DFT results

orthorhombic ordered AlP0.5As0.25Sb0.25 (Pmm2) by HISS -> electron effective mass 0.27 m_e
In2AlGa3P4Sb2 (Cm) by LDA -> density of electronic states g(E) within roughly 0.4 eV on either side of the Fermi level 0.073 states/eV per atom
rhombohedral BaPt2Ni (R-3m), lattice parameters set to BaIr2Ni values by r²SCAN -> density of electronic states g(E) within roughly 0.2 eV on either side of the Fermi level 0.745 states/eV per atom, average band velocity magnitude at E_F 4.874 10⁵ m/s, isotropically averaged Drude plasma energy 5.295 eV, free-carrier plasma energy in the ab plane 6.350 eV, ω_p ∥ c 1.864 eV, ⟨ρλ⟩ (orientational average) 10.59 10⁻¹⁶ Ω m²
monoclinic NbRh (P2/m) by LDA (VWN) -> density of electronic states g(E) within roughly 0.2 eV on either side of the Fermi level 1.031 states/eV per atom
tetragonal TiRu4 (I4/m) by HSE -> density of electronic states g(E) within roughly 0.2 eV on either side of the Fermi level 0.879 states/eV per atom
tetragonal LaNiSb2 (P4/nmm), (110) biaxial strain, ε = -0.5% by r²SCAN -> density of electronic states g(E) within roughly 0.2 eV on either side of the Fermi level 0.627 states/eV per atom, strain energy E_s 0.472 meV atom⁻¹, average in-plane stress (tensile positive) -0.632 GPa
cubic Lu3Zr (Pm-3m) by HSE -> heat of formation 0.1 eV/atom
cubic BaPt4Cd (F-43m), (001) plane strained biaxially by +2%, remaining dimensions unchanged by PET-MAD-S 1.6 (machine-learned potential) -> strain energy E_s 13.45 meV atom⁻¹, average in-plane stress (tensile positive) 5.197 GPa
orthorhombic V2Fe (Fmmm) by r²SCAN (remark: doubtful; without LO-TO splitting) -> ω_max(Γ) 284 cm^-1
tetragonal silver aluminum selenide (AgAlSe2) (P-4m2), (001) biaxial strain, ε = +0.75% by r²SCAN -> strain energy E_s 0.554 meV atom⁻¹, average in-plane stress (tensile positive) 0.496 GPa
trigonal ordered GeS0.5Se1.25Te0.25 (P3m1) by r2SCAN+rVV10 -> D_calc 5.348 g/cm^3, ⟨d_NN⟩ 2.541 Å, lattice constant a 3.558 Å, c lattice constant 24.84 Å, average nearest-neighbor distance at the 6-coordinate Ge site 2.563 Å
tetragonal BaNbNO2 (P4mm) by rSCAN -> heat of formation -2.5 eV/atom
tetragonal ordered Ca2Sb0.5As0.5 (P4/mmm) by HSE -> density of electronic states g(E) within roughly 0.2 eV on either side of the Fermi level 0.363 states/eV per atom, modulus of rigidity (Hill average) 23.63 GPa, VRH Young's modulus 59.06 GPa, second-order elastic constant C11 69.16 GPa, second-order elastic constant C12 34.62 GPa, second-order elastic constant C13 14.27 GPa
orthorhombic RbNa2P (Pmmn) by GGA-PBEsol -> modulus of rigidity (Hill average) 9.55 GPa, VRH Young's modulus 24.07 GPa, isotropic Poisson ratio (VRH) 0.260, longitudinal sound speed in the polycrystalline material 3.581 km/s, transverse wave speed c_T in a polycrystalline solid 2.039 km/s
orthorhombic IrGaS (Pmn21) by SOGGA -> electron effective mass 0.53 m_e
tetragonal CaMg2NP (P4/mmm) by SCAN+rVV10 -> directionally averaged hole effective mass (harmonic mean) 0.191 m_e
Ag (Fm-3m) by r²SCAN -> atomic volume 17 Å³ per atom; vs expt.: volume 17.06 Å³/atom (diffraction)
Sc2SiTe (R-3m) by GGA-PBEsol -> calculated band-gap energy 0.0 eV
monoclinic MgBi2F8 (C2/m) by HSE -> average nearest-neighbor distance at the 6-coordinate Mg site 1.997 Å
rhombohedral KMg2Cd2Sb3 (R-3m) by GGA-PBEsol -> second-order elastic constant C33 41.32 GPa, second-order elastic constant C44 14.04 GPa, isotropic Poisson ratio (VRH) 0.251, longitudinal sound speed in the polycrystalline material 3.380 km/s, transverse wave speed c_T in a polycrystalline solid 1.950 km/s, Debye temperature derived from elastic moduli 207.7 K
tetragonal Sc3RhNi2 (P4/mmm) by r²SCAN -> min. optical phonon freq. at Γ (imag. as negative) 94.43 cm^-1
trigonal RbLiHgF6 (P312), lattice parameters set to KLiHgF6 values by r²SCAN -> min. optical phonon freq. at Γ (imag. as negative) -151.2 cm^-1
tetragonal manganese distannide (MnSn2) (I4/mcm) by GGA-PBEsol -> total magnetic moment per atom 0.7 μB per atom
cubic MgZrIrIn (F-43m), uniaxial strain ε = +3% along [110] by TM -> atomic volume 18 Å³ per atom